tetragonal Sr5Rh2Pd2Ge4H5F (#119); r2SCAN; density: 5.62 g/cm³; energy above competing phases: 40 meV/atom; cohesive energy: 3.93 eV/atom; states at Fermi level: 0.28 per eV per atom
monoclinic arsenic triselenide (#12); r²SCAN+rVV10; magnetic moment: 0.00 μB per atom
strontianite (strontium carbonate) (#62); Boltzmann equation in r²SCAN; share of the lattice thermal conductivity that is tunnelling between modes in r2SCAN at 300 K: 8.00 %; ratio of the best direction's lattice thermal conductivity to the worst's at 300 K by the Boltzmann equation in r2SCAN: 1.01; lattice thermal conductivity in its worst direction at 300 K by the Boltzmann equation in r2SCAN: 3.49 W/(m K); mean width of the phonons, as a share of their frequency, in r2SCAN at 300 K: 2.5 %; mean lattice thermal conductivity at 300 K by the Boltzmann equation in r2SCAN: 3.51 W/(m K); vs measured: thermal conductivity = 1.34 W/(m K) (polycrystal, 99% dense, 304 K, steady state)
cubic Mg2Pt3O8 (#212), temperature: 300; Boltzmann equation in PET-MAD, on a structure that the potential relaxed and DFT didn't; mean lattice thermal conductivity at 300 K by the Boltzmann equation in a learned potential: 17.78 W/(m K); lattice thermal conductivity in its best direction at 300 K by the Boltzmann equation in a learned potential: 17.78 W/(m K); lattice thermal conductivity in its worst direction at 300 K by the Boltzmann equation in a learned potential: 17.78 W/(m K); ratio of the best direction's lattice thermal conductivity to the worst's at 300 K by the Boltzmann equation in a learned potential: 1.00; mean lattice thermal conductivity with one isotope of each element at 300 K by the Boltzmann equation in a learned potential: 17.88 W/(m K); mean width of the phonons, as a share of their frequency, at 300 K by the Boltzmann equation in a learned potential: 0.62 %
tetragonal BaLaFeO4(100) surface (#107); r²SCAN+U; surface energy: 1.00 J/m²
orthorhombic TlIn3Te3 (#58); r²SCAN+rVV10; formation energy: -0.42 eV per atom
monoclinic Rb3Ca2VW2O12 (#15); r2SCAN; density: 4.18 g/cm³; energy above competing phases: 29 meV/atom; cohesive energy: 5.71 eV/atom
rhombohedral Li2MgB2 (#166); r²SCAN+rVV10; bulk modulus: 47 GPa
tetragonal Ru2TiSn (#139); r²SCAN+rVV10; density: 10.09 g/cm³; energy above competing phases: 43 meV/atom; cohesive energy: 6.07 eV/atom
tetragonal Hf2ZnGe2As2 (#115), compare: mixture; LDA against the same mixture relaxed again; energy in LDA above the mixture of its competing phases: 13 meV per atom
tetragonal zinc bromide (#122), temperature: 300; Boltzmann equation in PET-MAD, on a structure that the potential relaxed and DFT didn't; share of the lattice thermal conductivity that is tunnelling between modes at 300 K by the Boltzmann equation in a learned potential: 9.35 %; share of the heat-carrying phonons' scattering that is by four-phonon collisions at 300 K by the Boltzmann equation in a learned potential: 28.0 %; free path beyond which half of the heat is carried at 300 K by the Boltzmann equation in a learned potential: 8.5 nm; lattice thermal conductivity along a at 300 K by the Boltzmann equation in a learned potential: 0.83 W/(m K); lattice thermal conductivity along b at 300 K by the Boltzmann equation in a learned potential: 0.83 W/(m K); lattice thermal conductivity along c at 300 K by the Boltzmann equation in a learned potential: 1.20 W/(m K)
trigonal Ti2VMo2C4 (#164); PBEsol; formation energy: -0.60 eV per atom
AuScO2 (R-3m); HSE06; computed least direct gap: 2.95 eV; density: 8.23 g/cm³; energy above competing phases: 18 meV/atom
monoclinic InSbSe (#10), wavelength: 980, thickness: 1000, diameter: 20, bias: 1, gap: HSE06, bands: semilocal; AMSET (on r²SCAN's bands); mobility of electrons in the photodiode: 327.3 cm²/(V s); mobility of holes in the photodiode: 22.5 cm²/(V s)
cubic Sc4Ir7Ge6 (#229); r²SCAN, Reuss's bound at 300 K; Reuss bulk modulus at 300 K by r2SCAN: 186.1 GPa
monoclinic Ca2Fe2N3(11-1) surface (#12); r2SCAN; surface energy: 1.00 J/m²
V2AlC MAX phase (P63/mmc), (10-11) surface; r2SCAN; surface energy: 2.53 J/m²
orthorhombic RbHf6(CN2)2F21 (#42); r²SCANh; electronic permittivity: 2.16; lowest optical vibration at Γ: 8 cm⁻¹; highest vibration at Γ, with the longitudinal shift: 2351 cm⁻¹
rhombohedral trifluoramine oxide (#160); rev-vdW-DF2; magnetic moment: 0.00 μB per atom
LiMgCuGa (F-43m); r2SCAN; bulk modulus: 70 GPa
rhombohedral CsTlTi4V6O24 (#148), temperature: 300; HSE06; lattice thermal conductivity along c at 300 K by the Boltzmann equation in HSE06: 1.50 W/(m K)
orthorhombic NaCaPbInSe4 (#74); r2SCAN; computed band gap: 0.11 eV
tetragonal terbium niobate (#141); r2SCAN; formation energy: -3.36 eV per atom
rhombohedral InAsF6 (#148); r²SCAN+rVV10; magnetic moment: 0.00 μB per atom
monoclinic LuYO2(O2) (#8); r2SCAN; volume: 12.5 Å³ per atom
LiBe2AlS4 (P21/c); r2SCAN; volume: 17.0 Å³ per atom
cubic Co2GaGe (#225); PBEsol; mean spin polarisation of a current that phonons alone scatter: 5 %; largest spin polarisation along any direction of a current that phonons alone scatter: 5 %; size of the mean spin polarisation of a current that phonons alone scatter: 5 %; phonon-limited resistivity at 300 K along the best direction: 12.17 μΩ cm
tetragonal LiScSe2 (#141), no spin; r2SCAN; bulk modulus: 55 GPa
tetragonal Fe3Be2Si3(111) surface (#123), no spin; PBEsol; work function: 4.73 eV
tetragonal K2In2BiAs (#129); r²SCAN+rVV10; magnetic moment: 0.00 μB per atom
hexagonal Na2MgSi (#194), temperature: 600, bands: hse06, carriers: holes, doping: 19; strained cells' stresses (r²SCAN+rVV10); longitudinal modulus, as AMSET was given it: 66 GPa
rhombohedral TlScSe2 (#166); r²SCAN+rVV10; magnetic moment: 0.00 μB per atom